Formula; Space group; System; Method; Remark; Top optical phonon [cm-1]; lab value
hexagonal MgSiZn; P-62m; -; DFT (PBEsol); without LO-TO splitting; 269; -
cubic Au3SbSe4; P-43m; -; DFT (PBEsol); without LO-TO splitting; 158; -
VNbP2; P-3m1; -; DFT (PBEsol); without LO-TO splitting; 417; -
tau-AlMn; -; -1% axial strain in the [100] direction; DFT (r2SCAN); without LO-TO splitting; 326; -
trigonal As2Li3Sc; P-3m1; cell parameters taken from Li3GdAs2; hybrid DFT (HSE06); without LO-TO splitting; 425; -
orthorhombic GeSi3; Fmm2; -; PET-OMAD-S (machine-learned potential); without LO-TO splitting; 485; Si0.75Ge0.25 (diamond-type random alloy, Fd-3m): highest zone-centre phonon = 502 cm⁻¹ (film, 300 K, Raman scattering)
hexagonal BaBi; P-6m2; -; DFT (PBEsol); without LO-TO splitting; 100; -
tetragonal Fe3Si4; I4/mmm; -; DFT (PBEsol); without LO-TO splitting; 487; -
TiSiC2; P-4m2; +2% uniaxial strain along [001], other dimensions held; DFT (PBEsol); without LO-TO splitting; 797; -
triclinic AlGaMgSSeTe2; P1; +1% (010) biaxial strain; DFT (r2SCAN); without LO-TO splitting; 398; -
NaGaIn2F6; R-3m; -; DFT (r2SCAN); without LO-TO splitting; 522; -
tetragonal Al2Co3Cu; P4mm; +1.5% (001) biaxial strain; MACE-MPA-0 (machine-learned potential); without LO-TO splitting; 293; -
orthorhombic Al4As4InSb; Imm2; -; DFT (PBEsol); without LO-TO splitting; 364; -
tetragonal CGe4Pb; I-4m2; at 3 GPa; DFT (r2SCAN); without LO-TO splitting; 480; -
C16 Zr2Ni; I4/mcm; -; hybrid DFT (HSE06); without LO-TO splitting; 205; -
YScCu; I4mm; -; SevenNet-l3i5 (machine-learned potential); without LO-TO splitting; 160; -
ZrGeSb; P4/nmm; +1% uniaxial strain along [001]; DFT (r2SCAN); without LO-TO splitting; 210; -
rhombohedral GeSb2Te4; R3m; +2% biaxial strain in (0001), no Poisson relaxation; rVV10; without LO-TO splitting; 163; GeSb2Te4 (alloy, R-3m): highest zone-centre phonon = 172.5 cm⁻¹ (film, Raman scattering at 633 nm)
LiIrTe2; R-3m; -; BEEF-vdW; "doubtful: the result may have an error that comes from the set-up or the analysis; without LO-TO splitting"; 164; -
monoclinic Br2Cl2Cu2Hg; C2; -; DFT (r2SCAN); without LO-TO splitting; 246; -
Ag2ZnPbS4; I-4; -1.5% biaxial strain in the (001) plane, other dimensions held; DFT (PBEsol); without LO-TO splitting; 309; -
β-MoB; Cmcm; +3.6% biaxial strain in the (100) plane, other dimensions held; DFT (PBEsol); without LO-TO splitting; 606; -
tetragonal HfMgZnZr; P4mm; -; PET-OMat-S (machine-learned potential); without LO-TO splitting; 221; -
Sc3AlGeO8; Cm; -; MACE-MPA-0+D3(BJ) (machine-learned potential); without LO-TO splitting; 724; -
tetragonal In2SSn; I-42d; +1.5% (001) biaxial strain; DFT (r2SCAN); without LO-TO splitting; 219; -
Mn2CoIn; F-43m; -; DFT (PBEsol); "not the ground state; without LO-TO splitting"; 256; -
tetragonal Cl4Ti; I-42m; -; DFT-LDA; without LO-TO splitting; 489; -
rhombohedral O6Pb3Sn; R-3; -; PBEsol0; without LO-TO splitting; 722; -
tetragonal Ge5S2Se3; I4/mmm; -; PET-MAD-S 1.6 (machine-learned potential); without LO-TO splitting; 213; -
hexagonal Cu4Ge2Ti3; P-62m; -; DFT (PBEsol); without LO-TO splitting; 298; -
CaV2O6; C2/m; -3% biaxial strain in the (001) plane; DFT (r2SCAN); without LO-TO splitting; 1005; unstrained CaV2O6 (C2/m): highest zone-centre phonon = 958 cm⁻¹ (powder, Raman spectroscopy)
orthorhombic Mo5Ti3; Fmmm; -; hybrid DFT (HSE06); without LO-TO splitting; 323; -